First-principles data

KLi4NbO5 [P-1] by SevenNet-0 (machine-learned potential) -> volume 11.5 Å³ per atom
AgAl6 intermetallic [C2/m], (100) facet, 4.3 Å film by EAM (force field) -> surface energy 1.14 J/m²
GeS, As incorporated on the S sublattice in a sheet, 1 in 16 by DFT-HSE06 -> calculated widest gap near the Fermi level 1.220 eV, calculated gap between filled and empty levels 0.103 eV, largest spin moment on one atom 0.135 μB
W2Mo2S5Se3 [P3m1], neutral S vacancy (site 4 of 5), 36-atom cell, from the pure elements by r²SCAN+D3(BJ) -> formation energy 3.66 eV
copper indium oxide CuInO2 [P3m1], (11-20) facet, 6.9 Å film by r²SCAN+SOC -> work function 4.68 eV
SnGe3N2Br2, isolated sheet by SevenNet-0 (machine-learned potential) (remark: doubtful: it relaxed to a cell whose proportions differ from the given one's by over 8%) -> formation energy -0.13 eV per atom
rock-salt ZrC(110) surface [Fm-3m], 10.0 Å film by DFT-PBE -> surface energy 3.22 J/m² [experimental value: ZrC (Fm-3m): mean surface energy 0.9 J/m²]
Ni3Sn intermetallic [Pmmn], (100) facet, 10.5 Å film by DFT-r2SCAN -> work function 4.80 eV
Sc4InN5 [C2/m], (100) surface, 18.4 Å film by DFT-PBEsol -> mean distance to the nearest neighbour 2.142 Å, distance between the film's outermost nuclei 17.04 Å, shortest distance between two atoms 1.992 Å
Cd3S2Se [P3m1], As incorporated on the Se sublattice (site 2 of 2), 25% As by DFT-r2SCAN (remark: doubtful: the moment doesn't fit the electron count, so bands are partly filled on this k-mesh) -> net spin moment of the cell 0.557 μB, largest spin moment on one atom 0.236 μB
wurtzite CdS [P6_3mc] by DFT-PBEsol -> calculated band gap 1.09 eV [experimental value: band gap 2.5 eV]
hexagonal LaCl3 [P63/m], neutral La vacancy, 24-atom cell by DFT-PBE -> net spin moment of the cell 2.997 μB, largest spin moment on one atom 0.258 μB
BaSrBi intermetallic [Imm2], (010) facet, 10.6 Å film by DFT-PBE -> surface energy 0.37 J/m²
antifluorite Ir2P(111) surface, 19.4 Å film by DFT-r2SCAN -> density of states within about 0.2 eV of the Fermi level 0.342 states/eV per atom
Ga3Al2As2Sb3(11-20) surface [R3m], 8.5 Å film by DFT-PBE -> electron affinity 3.97 eV
Al2B3As5 [R3m], (11-20) surface, 7.2 Å film by PBE+D3(BJ) -> calculated band gap 0.64 eV
rock-salt AgBr [Fm-3m], (001) surface, 11.7 Å film by SevenNet-l3i5 (machine-learned potential) -> surface energy 0.09 J/m²
Al3InP2As2 [Pm] by PBE0 -> calculated band gap 2.92 eV
zinc-blende GaN [F-43m], neutral vacant N site, 32-atom cell, N-rich by DFT-PBEsol -> formation energy 3.89 eV
β-MoSi2(0001) surface [P6_222], 6.6 Å film by DFT-r2SCAN (remark: doubtful: it includes the strain energy of another functional's geometry) -> surface energy 2.15 J/m²
3R-WS2 [R3m] by PET-MAD-S 1.6+D3(BJ) (machine-learned potential) -> volume 17.9 Å³ per atom [experimental value: volume 17.74 Å³/atom (diffraction)]
CdI2-type PtO2, isolated sheet, 1 layer by rev-vdW-DF2 (remark: doubtful) -> hole mass (harmonic mean over directions) 2.999 m_e
WC-type VN(11-20) surface, 5.4 Å film by DFT-PBEsol -> surface energy 3.61 J/m²
SrCaPt2Cd intermetallic [Imm2], (010) facet, 11.7 Å film by DFT-PBEsol -> mean distance to the nearest neighbour 2.772 Å, distance between the film's outermost nuclei 10.75 Å, shortest distance between two atoms 2.536 Å
rock-salt TiC [Fm-3m], B incorporated on the C sublattice, 1 in 16 by DFT (LDA) -> density of states within about 0.4 eV of the Fermi level 0.177 states/eV per atom
sodium palladium carbide Na2PdC2 [P-3m1] by DFT-HSE06 -> calculated widest gap near the Fermi level 1.459 eV, calculated gap between filled and empty levels 1.459 eV [experimental value: smallest direct gap 2.09 eV (powder, diffuse reflectance)]
InGaSSe, Cd incorporated on the In sublattice in a sheet, 1 in 9 by PBE+D3 (remark: doubtful: the moment doesn't fit the electron count, so bands are partly filled on this k-mesh) -> net spin moment of the cell 0.523 μB, largest spin moment on one atom 0.126 μB
Ni(001) surface [Fm-3m], 3.5 Å film by DFT-PBE -> mean distance to the nearest neighbour 2.403 Å, distance between the film's outermost nuclei 1.638 Å, shortest distance between two atoms 2.403 Å
RuCoNi intermetallic [P3m1] by DFT-PBE -> lattice constant a 2.590 Å, lattice constant c 6.230 Å, density 10.03 g/cm³, mean distance to the nearest neighbour 2.525 Å, shortest distance between two atoms 2.506 Å
YGa2 intermetallic [P6/mmm] by DFT-PBE -> density of states within about 0.2 eV of the Fermi level 0.418 states/eV per atom, mean Fermi velocity 6.359 10⁵ m/s
AlN, (001) film, about 10 Å thick by PBE0@PBE -> calculated band gap 5.11 eV
Ba2YNbO6 [Fm-3m] by PW91 (remark: doubtful: it includes the strain energy of another functional's geometry) -> formation energy -3.28 eV per atom